Computed values

| crystal | space group | case | method | cell volume per atom [Å³ per atom] | experiment |
|---|---|---|---|---|---|
| hexagonal MoSiC₂ | P6₃mc | - | LDA | 11.3 | - |
| cubic W₃Ta | Pm3̄n | (110) biaxial strain, ε = -2% | EAM (force field) | 16.3 | - |
| monoclinic Zn₂Cd₃S₃Se₂ | Cm | under uniaxial strain of +0.75% in the [001] direction | PBEsol | 23.7 | - |
| calcite-type GaBO₃ | R3̄c | - | PBE | 8.9 | volume 8.53 Å³/atom (100 K, diffraction) |
| tetragonal NbSnSr₂O₆ | P4/mmm | - | SevenNet-0 (machine-learned potential) | 14.0 | - |
| monoclinic Sn₄Au₂NiCo | C2/m | (001) biaxial strain, ε = -3% | PBEsol | 18.6 | - |
| GeSi5C5Sn | Cm | - | LDA | 12.3 | - |
| ZrCo6Ge3Si3 | P-6m2 | - | LDA | 11.9 | - |